compound, symmetry, system, theory, result, experimental value
orthorhombic Na₅NiO₄, Pbca, -, r2SCAN+U, atomic volume 13.4 Å3/atom, volume = 13.64 Å³/atom (diffraction)
tetragonal Li₂SrSiTe₄, I4̄2m, -, HSE06+D3, computed direct gap Eg^dir 1.11 eV; crystal density 4.80 g/cm³; ΔE vs. competing phases 0 meV per atom, -
orthorhombic ordered Mg₀.₅Zn₀.₅Sb, P2₁2₁2₁, -, r2SCAN+rVV10, total magnetic moment per atom 0.00 μ_B/atom, -
tetragonal germanium disulfide, P4₂/nmc, -, DD-r2SCANH with spin-orbit coupling, computed energy band gap 2.71 eV, "GeS2 (amorphous): optical gap = 3.07 eV (298 K, Tauc gap)"
tetragonal CdSb₂, I4₁22, "temperature: 600, bands: hse06, doping: 19", "Boltzmann transport with scattering in proportion to the density of states (r2SCAN's bands fitted to HSE06's, with spin-orbit coupling)", thermoelectric power for 10¹⁹ electrons/cm³ at 600 K in the DOS scattering model -122 μV K⁻¹; Seebeck coefficient α at nh = 10¹⁹ cm⁻³ and T = 600 K with relaxation time τ ∝ 1/DOS 178 μV K⁻¹, -
monoclinic AgGaSnSiP₄, Pc, "temperature: 300, grain: 50", r²SCAN, "lattice thermal conductivity κL in the c direction at 300 K from the phonon BTE with the r2SCAN functional 12.27 W/(m K); κL/κL,bulk for a grain size of 50 nm (r2SCAN, 300 K) 19 %", -
rhombohedral Cs₇Pb₇O₉(BO₃), R3, -, r²SCAN, total magnetic moment per atom 0.00 μ_B/atom, -
MgMnB4, Cmmm, (021) surface, r²SCAN, work function Φ 4.06 eV, -
orthorhombic PbThTe₃, Fddd, -, r²SCAN, atomic volume 40.9 Å3/atom, -
Ti4VN4, I4/m, -, r²SCAN, G-modulus 155 GPa; Young's modulus 378 GPa, -
tetragonal Cu₂ZnHfTe₄, P4̄2m, -, HSE06, formation energy per atom -0.60 eV/atom, -
tetragonal Fe₅AlB₂ (001) surface, I4/mcm, -, r²SCAN, γ_surf 2.12 J m-2, -